Calculated properties

We ran HSE06 on a nanosheet of ordered W₀.₅Mo₀.₅S₂ (remark: doubtful: the k-points may have missed a band edge, or a crossing of bands) and found that its theoretical band gap Eg is 0.27 eV.
We ran SevenNet-0 (machine-learned potential) on Sn₃Zr₂TiO₉ (space group Amm2, #38) and found that its lowest optical phonon frequency at Γ (imaginary shown as negative) is -132.9 1/cm.
When Li₂FeCoP₂ (space group P-4m2, #115) is calculated with PBEsol (remark: doubtful: the average over energy may be far from the value at the Fermi level itself, and can even change the other way), the N(E) within ~0.2 eV of EF is 0.237 states/eV per atom.
We ran GFN1-xTB (tight binding) on tungsten disulfide (WS₂) (space group P6₃/mmc, #194) (+1.5% isotropic strain within the (0001) plane) and found that its elastic strain energy is 5.540 meV per atom and its half-trace of the in-plane stress tensor (compression negative) is 3.381 GPa.
When zinc pyroarsenate (Zn₂As₂O₇) (space group C2/m, #12) is calculated with PBE, the theoretical minimum direct band gap is 2.117 eV.
We ran PBEsol on Ba₃HfZr₂O₉ (space group P4/mmm, #123) (remark: doubtful) and found that its hole conductivity effective mass (directional harmonic mean) is 1.122 m_e.
We ran PBEsol on tetragonal zirconium oxysulfide (-3% [110] uniaxial strain) and found that its lowest optical phonon frequency at Γ (imaginary shown as negative) is 168.6 1/cm.
We ran PBEsol on zinc-blende aluminum arsenide (-3% isotropic strain within the (001) plane) and found that its εs is 11.4. Experimentally, unstrained AlAs (F-43m) has a static permittivity of 10.06 (300 K, derived from the measured refractive index).
We ran PBE on Hg₂BiBr (space group P3m1, #156) and found that its formation energy from the elements is -0.13 eV per atom.
We ran PBEsol on ordered In₀.₅Ga₀.₅N (space group P3m1, #156) (+1.5% isotropic strain within the (10-10) plane) and found that its volume per atom is 13.8 Å3/atom.
We ran r2SCAN on CsRb (space group P4/mmm) (+1% biaxial strain in the (100) plane) and found that its N(E) within ~0.2 eV of EF is 0.887 states/eV per atom and its average vF is 5.059 10⁵ m/s.
We ran PBEsol+U on CoZnTe₂ (space group P-4m2, #115) (+1.5% isotropic strain within the (001) plane) and found that its largest single-site spin moment (m_max) is 2.301 μ_B.
We ran SevenNet-l3i5 (machine-learned potential) on iridium oxide (IrO₂) (space group Pa-3, #205) and found that its polycrystalline longitudinal elastic wave velocity vl is 5.902 km/s, its shear sound speed (polycrystalline) is 2.912 km/s and its Debye temperature from elastic constants is 451.5 K.
When alpha-sodium aluminate (+2.4% isotropic strain within the (0001) plane) is calculated with PBE, the strain perpendicular to the (0001) plane is -0.726 %.
When ordered Sn₀.₃₇₅Si₀.₆₂₅ (space group P-43m, #215) is calculated with HSE06, the theoretical band gap Eg is 1.08 eV.
When MnFePtPd (space group Pmmm, #47) is calculated with PBE (remark: not the ground state; doubtful: it includes the strain energy of another functional's geometry), the formation energy from the elements is -0.12 eV per atom.